Computed values

Crystal	Symmetry	Case	Functional	Remark	Mean atomic volume [Å^3/atom]	observed
tetragonal CuCaO2	P4/mmm, tetragonal	+1.5% [110] uniaxial strain	PET-MAD-S 1.6 (machine-learned potential)	-	12	-
rutile SnO2	P42/mnm	-	PET-MAD-S 1.6 (machine-learned potential)	-	12	volume 11.92 Å³/atom (diffraction)
tetragonal Ga2Cr2YC	P4/mmm, tetragonal	-	PET-OMat-S (machine-learned potential)	-	15	-
rhombohedral HfSc2MgO6	R3, rhombohedral	-	MACE-MPA-0 (machine-learned potential)	-	12	-
In5P4Sb	I-4	-	HISS	-	27	-
Cd2SnSiAsSb3	P1	-	DFT-HSE06	-	31	-
AgCuCdGeSe3S	P1	-	PET-OMAD-S+D3(BJ) (machine-learned potential)	-	22	-
cubic SnInAs	F-43m, cubic	-	DFT-PBEsol	-	28	-
monoclinic Sn2InTe3	C2/m, monoclinic	-	DFT-r2SCAN	-	32	-
rhombohedral SiGe3	R-3m, rhombohedral	-	HSEsol	-	22	-
Sr2PdCu	R3m	-	SCAN+rVV10	-	31	-
Ca4NBiTe	Cmcm	-	DFT-r2SCAN	-	27	-
monoclinic Ni2Rh3	C2/m, monoclinic	-	HISS	-	12	-
monoclinic GaAl2B2P5	Cm, monoclinic	-	DFT-r2SCAN	-	17	-
zinc-blende ZnSe	F-43m	-	DFT-r2SCAN	-	23	volume 22.55 Å³/atom (diffraction)
orthorhombic Pd2Au3	Immm, orthorhombic	-	DFT-HSE06	-	16	-
tetragonal Al2GaN2P	I-4m2, tetragonal	-	DFT-r2SCAN	-	14	-
rhombohedral TiGa2MgO6	R3, rhombohedral	-	MACE-MPA-0 (machine-learned potential)	-	10	-
trigonal TiSi3C4	P3m1, trigonal	-	GFN1-xTB (tight binding)	-	11	-
WRh	P4/nmm	-	DFT-PBEsol	-	15	-
TiPt2S3Se3	Cm	-1.5% biaxial strain in the (001) plane	r2SCAN+D3(BJ)-ATM	-	21	-
As4Se3	R-3m	at 3 GPa	MACE-MPA-0+D3(BJ) (machine-learned potential)	-	21	-
orthorhombic SBr	Aea2, orthorhombic	P = 4 GPa	DFT (LDA)	doubtful: it relaxed to a cell whose proportions differ from the given one's by over 8%	21	SBr (Aea2) at ambient pressure: volume 30.02 Å³/atom (diffraction)
Cd5Hg3S8	P3m1	-	DFT-r2SCAN	-	26	-
orthorhombic Y3PS2	Immm, orthorhombic	-	DFT (LDA)	-	20	-
monoclinic Al2Zn4Mg	C2/m, monoclinic	-	PET-OMAD-S (machine-learned potential)	-	16	-
Al4AsSb3	I-42m	-	vdW-DF2	-	30	-
TaNbCN	Pmma	-	DFT-PBEsol	-	11	-
rhombohedral MgCd4S4Se	R3m, rhombohedral	+0.8% (11-20) biaxial strain	PBEsol+D3	-	24	-
β1-Cu3Al	Fm-3m	-1.5% uniaxial strain along [111]	EAM (force field)	-	11	-
K2S	P42/mnm	-	MACE-MPA-0+D3(BJ) (machine-learned potential)	-	39	K2S (Fm-3m): volume 33.65 Å³/atom (diffraction)
Fe7Al2	P-3m1	+2.4% biaxial strain in the (0001) plane	MACE-MPA-0 (machine-learned potential)	-	12	-